Computed values

Mg8Ag2In in Imm2 by r2SCAN meta-GGA => mean Bader basin volume V_Bader of Mg 9.1 Å3, mean Bader basin volume V_Bader of Ag 52.4 Å3, mean Bader basin volume V_Bader of In 54.4 Å3
K(HF)2(AsF6) in C2/m by r2SCAN meta-GGA => mean Bader basin volume V_Bader of K 20.6 Å3, mean Bader basin volume V_Bader of As 5.0 Å3, mean Bader basin volume V_Bader of H 1.1 Å3, mean Bader basin volume V_Bader of F 15.8 Å3
Sc2CuAu in Fm-3m by r2SCAN meta-GGA => incompressibility 108 GPa
SnH2F2 in P21 by r2SCAN+rVV10 => in-plane effective electron mass m*_e,∥ 0.78 mₑ, electron DOS effective mass 0.85 mₑ, electron effective density of states (Nc) at 300 K 2e+19 cm^-3, energy of the next conduction band above the lowest one 0.22 eV, hole eff. mass 1.5 mₑ, hole effective mass parallel to the layers 1.6 mₑ
Fe2ZnGa in P4/mmm by r2SCAN meta-GGA => mean Bader basin volume V_Bader of Fe 12.3 Å3, mean Bader basin volume V_Bader of Zn 12.6 Å3, mean Bader basin volume V_Bader of Ga 13.9 Å3
Ca2Au3ZnSn4 in P-4m2 by r2SCAN meta-GGA => dip position in the reflection spectrum 620 nm, R at the reflectance dip 52 %
Sr2Ga3Sn in Fmmm by r2SCAN meta-GGA => N(E_F) with SOC 0.23 per eV per atom
MgZr5N6 in C2/m by r2SCAN meta-GGA => interband part of Im ε(ω) at a photon energy of 3 eV 2.0, interband part of Im ε(ω) at a photon energy of 5 eV 4.1
RbInPaCl6 in P-31c by r2SCAN+rVV10 => absolute local spin moment on Pa including SOC 0.86 Bohr magnetons, total spin magnetic moment with spin-orbit coupling 0.93 μB per formula unit
Y12Pd5In in Immm by r2SCAN meta-GGA => Y 4d partial density of states at the Fermi level per eV per Y atom 0.89, Pd 4d partial density of states at the Fermi level per eV per Pd atom 0.13, In 5s partial density of states at the Fermi level per eV per In atom 0.012, In 5p partial density of states at the Fermi level per eV per In atom 0.35
Ti2TaMo2 in R-3m by r2SCAN meta-GGA => incompressibility 184 GPa
YNiCu11 in C2/m by r2SCAN meta-GGA => lightness in the CIE L*a*b* color space 84, redness (a*) 0.00, yellowness (b*) 5, chroma C* 5
Ti2Ga in Cmcm by r2SCAN meta-GGA (remark: metallic, and in good metals electrons carry most of the heat) => B/G 1.88, longitudinal speed of sound 5.89 km s⁻¹, transverse acoustic velocity 3.28 km s⁻¹, average elastic wave velocity v_m 3.66 km s⁻¹, Debye characteristic temperature 429 K, minimum lattice contribution to the thermal conductivity 1.1 W/m·K
ScVF6 in Fm-3m by HSE06 hybrid DFT => magnitude of the largest V magnetic moment within atomic spheres 1.55 Bohr magnetons
RbVOF3 in Pbam by r2SCAN+U => mean atomic volume 16.0 A^3/atom [experiment: volume = 15.86 Å³/atom (93 K, diffraction)]
BaCu8Zn4 in I4/mmm by r2SCAN meta-GGA => unscreened intraband plasma energy 5.45 eV, minimum principal-axis bare plasma energy ħω_p,min 5.28 eV, position of the lowest plasmon resonance 11.04 eV, plasmonic FOM (−Re ε/Im ε) at 633 nm 1.2, solar absorptance at zero transmittance 28 %, daylight transmittance of a 10 nm film 33 %